Computed values

1. marcasite-type OsP2 [Pnnm]: r²SCAN-L enthalpy of formation -0.52 eV atom⁻¹ [measured: formation enthalpy = -33 kcal/mol (298 K)]
2. B₁₅Na [Imma]: r²SCANh enthalpy of formation -0.07 eV atom⁻¹
3. rutile CrO₂ [P4₂/mnm]: DFT-PBE enthalpy of formation -1.91 eV atom⁻¹ [measured: formation enthalpy = -590 kJ/mol (298 K)]
4. alpha-IrLi₂O₃: B3LYP enthalpy of formation -1.60 eV atom⁻¹
5. CeClMoO₄ [Pc]: DFT-PBE enthalpy of formation -2.47 eV atom⁻¹
6. beta-B₂HfO₅: rVV10 enthalpy of formation -2.95 eV atom⁻¹
7. L12 ZrRh3 [Pm-3m]: rVV10 enthalpy of formation -0.69 eV atom⁻¹
8. AsGa: rVV10 enthalpy of formation -0.32 eV atom⁻¹ [measured: formation enthalpy = -71 kJ/mol (298 K, thermochemical tables)]
9. Zn2MoO4(SeO3) [P21]: SCAN enthalpy of formation -1.63 eV atom⁻¹
10. cubic Laves phase Co₂Hf: B3LYP enthalpy of formation -0.17 eV atom⁻¹ [measured: formation enthalpy = -118.2 kJ/mol (298 K, direct synthesis calorimetry)]
11. L21 AlHfNi₂: r²SCANh enthalpy of formation -0.65 eV atom⁻¹ [measured: formation enthalpy = -232.8 kJ/mol (high-temperature direct synthesis calorimetry)]
12. rock-salt ClRb: MS2 enthalpy of formation -2.08 eV atom⁻¹ [measured: formation enthalpy = -435.4 kJ/mol (298 K)]
13. C₂GeTi₃ [P6₃/mmc]: r²SCAN+rVV10 enthalpy of formation -0.98 eV atom⁻¹
14. K₄Si₂₃ clathrate: PBE+D3 enthalpy of formation -0.06 eV atom⁻¹
15. Ruddlesden–Popper Sr3Ti2O7 [I4/mmm]: HSEsol enthalpy of formation -3.33 eV atom⁻¹
16. AgY [Pm3̄m]: PET-OMATPES (a learned potential that was trained on r²SCAN), at its own relaxed structure and not DFT's enthalpy of formation -0.34 eV atom⁻¹ [measured: formation enthalpy = -53.6 kJ/mol]